La2 Mg1 Ni1 in P4/mmm
functional: r²SCAN
cell volume per atom: 26.8 Å3/atom

C1 Gd1 Os2 P1 in Cmcm
functional: r²SCAN
cell volume per atom: 14.9 Å3/atom

C1 Fe2 Sc1 Si2 Zr1 in Cm
functional: r²SCAN
cell volume per atom: 13.6 Å3/atom

Ag2 Cu1 Sc3 in P4/mmm
functional: r²SCAN
cell volume per atom: 18.9 Å3/atom

SrIrCu3 in Cmcm
functional: r²SCAN
cell volume per atom: 17.1 Å3/atom

Cu1 In1 Sn4 in C2/c
functional: r²SCAN
cell volume per atom: 24.8 Å3/atom

BaPt2P2 in I4/mmm
functional: r²SCAN
cell volume per atom: 20.8 Å3/atom

Al6 Cu5 Pt1 in Immm
functional: r²SCAN
cell volume per atom: 13.2 Å3/atom

Ag1 Pd5 Zn4 in P4/mmm
functional: r²SCAN
cell volume per atom: 14.3 Å3/atom

Au1 I4 Li1 in P2$_1$/c
functional: r²SCAN+rVV10
cell volume per atom: 33.2 Å3/atom
experiment: volume 33.09 Å³/atom (diffraction)

Ce3 S8 Tl4 in R$\bar{3}$m
functional: r²SCAN+rVV10
cell volume per atom: 30.5 Å3/atom

CH4N6 in P21/c
functional: r²SCAN+rVV10
cell volume per atom: 8.9 Å3/atom
experiment: volume 9.62 Å³/atom (293 K, diffraction)